Formula; Space group; Case; Method; V/N [A^3/atom]; experimental value
WB3P5; P6_3mc; -; DFT (r2SCAN); 13.2; -
TiVS2; P6_3/mmc; -; DFT (r2SCAN); 15.1; -
CuVO3; C2/m; -; r2SCAN+U; 13.6; -
NaZnSb; P6_3mc; -; DFT (PBE); 26.9; NaZnSb (P4/nmm): volume 24.61 Å³/atom (diffraction)
TlBiSnS4; Pmma; -; DFT (r2SCAN); 29.6; -
Pt3Sn7Bi2; P3m1; -; DFT (r2SCAN); 25.3; -
MnVO4; P-1; -; DFT (PBE); 10.2; -
PdSn2; I41/acd; -; DFT (r2SCAN); 21.8; volume 21.37 Å³/atom (diffraction)
hexagonal FeInO3; -; -; DFT (r2SCAN); 11.7; volume 11.67 Å³/atom (296 K, diffraction)
YZrSn; Pnma; ISPIN = 1; DFT (r2SCAN); 26.3; -
LuPb2; I4/mmm; ISPIN = 1; DFT (r2SCAN); 27.9; LuPb2 (I4/mmm): volume 30.03 Å³/atom (diffraction)
KWSbO6; P4/nmm; -; DFT (r2SCAN); 13.0; -
KYbH3; Pnma; -; DFT (PBE); 17.5; -
Heusler Pd2MnSn; -; -; DFT (r2SCAN); 16.3; volume 16.25 Å³/atom (diffraction)
ordered AgInTe1.5S0.5; C2; -; hybrid DFT (HSE06); 31.6; -
Cs2Li2CrSe4; Ibam; -; r2SCAN+rVV10; 28.2; -